First-principles data

When hexagonal SrMgZn(112̄0) (P6̄m2) (7.2-Å-thick slab) is calculated with DFT (PBEsol), the mean distance to the closest neighbouring atom is 2.922 angstrom, the vertical distance between the film's topmost and bottommost nuclei is 4.990 angstrom and the shortest interatomic distance is 2.668 angstrom. When orthorhombic MoPt₂SiGe₂(0 1 0) (Pmc2₁) (9.3-Å-thick slab) is calculated with hybrid DFT (HSE06), the vacuum work function is 4.3 eV. When a V_Ba× center in tetragonal Ba₂IrO₄ (P4/mmm) (simulation box of 28 atoms) is calculated with DFT (PBEsol) (remark: not the ground state), the density of states within about 0.4 eV of the Fermi energy is 0.442 states/eV per atom, the near-E_F spin polarization is 16.49 %, the net μ_spin per cell is 9.91 μ_B and the largest single-site spin moment (m_max) is 0.989 μ_B. We ran DFT-LDA on a Sn_Ru center (site 2 of 2) in six-layer hexagonal barium ruthenate (substitution level 1/6) (remark: doubtful: it includes the strain energy of another functional's geometry) and found that its substitutional energy is -1.2 eV. We ran DFT (PBEsol) on rhombohedral HoOF (holmium oxyfluoride) (R3̄m) and found that its cell volume per atom is 13 Å3/atom. When a Pb_Ga center in trigonal Sr₃Ga₃Si₂SbO₁₄ (P321) (substitution level 1/6) is calculated with AM05, the net μ_spin per cell is 1 μ_B and the largest single-site spin moment (m_max) is 0.237 μ_B. We ran DFT (PBEsol) on orthorhombic TiPtGe₂(0 1 0) (Pmc2₁) (12.9-Å-thick slab) and found that its vacuum work function is 4.9 eV. When a neutral Si vacancy (site 4 of 5) in GeSi5 (P63mc) (48-atom cell, Ge-rich) is calculated with AM05 (remark: doubtful: it includes the strain energy of another functional's geometry), the formation energy E_f is 2.6 eV. We ran EAM (force field) on the (101) surface of Ag3Cu2 (P4/mmm) (11.1 Å film) and found that its E_surf is 1.1 J/m². We ran hybrid DFT (HSE06) on an Al_Ti× center (site 2 of 2) in hexagonal Ti₄GaAlN₂ (P6̄m2) (pure-element reservoirs, 32-atom supercell) (remark: doubtful: it includes the strain energy of another functional's geometry) and found that its formation energy E_f is 2.1 eV. When a Ca_In center (site 2 of 2) in indium(III) antimonide-IV (Cmcm) (x_Ca = 16.7%) is calculated with WC, the density of states within about 0.4 eV of the Fermi energy is 0.380 states/eV per atom. When a Nb_Ti center in orthorhombic TiCl₂ (titanium dichloride) (Fmm2) (substitution level 1/12) is calculated with SevenNet-l3i5 (machine-learned potential) (remark: doubtful: it includes the strain energy of another functional's geometry), the substitutional energy is 1.0 eV. We ran DFT (r2SCAN) on orthorhombic Co₅CuAl₆(0 1 0) (Cmmm) (6.1-Å-thick slab) and found that its magnetization M is 0.2 μB/atom. When triclinic TlMo₂O₂Cl₇ (P1̄) is calculated with TM, the largest single-site spin moment (m_max) is 0.817 μ_B. When S substituting for Cl in SrO6Cl2 (Fdd2) (1 in 8) is calculated with DFT (PBEsol), the net μ_spin per cell is 1 μ_B and the largest single-site spin moment (m_max) is 0.219 μ_B. When a (001)-oriented slab of Ti₄Nb₂Mo (~12 Å slab cut parallel to the {11-20} planes of the hexagonal parent structure) is calculated with hybrid DFT (HSE06), the calculated band gap is 0.0 eV. We ran PET-OMAD-S (machine-learned potential) on monoclinic AgIn (P2₁/m) and found that its cell volume per atom is 20 Å3/atom. When a freestanding sheet of rhombohedral CaZnAsCl (R3̄m) (2 ML) is calculated with r2SCAN+D4, the IP is 5.0 eV. When a (112̄0) slab of rhombohedral RbRuF₆ (rubidium hexafluororuthenate(V)) (R3̄m) (7.8-Å-thick slab) is calculated with hybrid DFT (HSE06), the magnetization M is 0.4 μB/atom. We ran rVV10 on a Ti_Ga center (site 1 of 2) in epsilon-gallium(II) selenide (substitution level 1/16) (remark: doubtful) and found that its calculated widest band gap in the vicinity of the Fermi level is 0.237 eV. Experimentally, undoped GaSe (P-6m2) has a band gap of 1.98 eV (modulated reflectance at room temperature). When a freestanding sheet of orthorhombic Pb₃CdSSe₃ (Imm2) (1L nanosheet) is calculated with HLE17 (remark: doubtful), the E_vac − E_CBM is 4.0 eV. We ran hybrid DFT (HSE06) on an Al_Sn center in cubic Ti₃Sn (Pm3̄m) (substitution level 1/8) and found that its density of states within about 0.4 eV of the Fermi energy is 0.909 states/eV per atom. When a (100)-oriented slab of TiNiSi₂ (slab thickness of about 11 Å, indexed in the ordered cell, Ti atoms nearest the surface replaced with Zr) is calculated with DFT (r2SCAN), the density of states within about 0.2 eV of the Fermi energy is 0.648 states/eV per atom. We ran DFT (PBEsol) on monoclinic ScSbS₂ (C2/c) and found that its density of states within about 0.4 eV of the Fermi energy is 0.182 states/eV per atom and its highest Γ-point phonon frequency of the simulation cell is 360.2 cm^-1.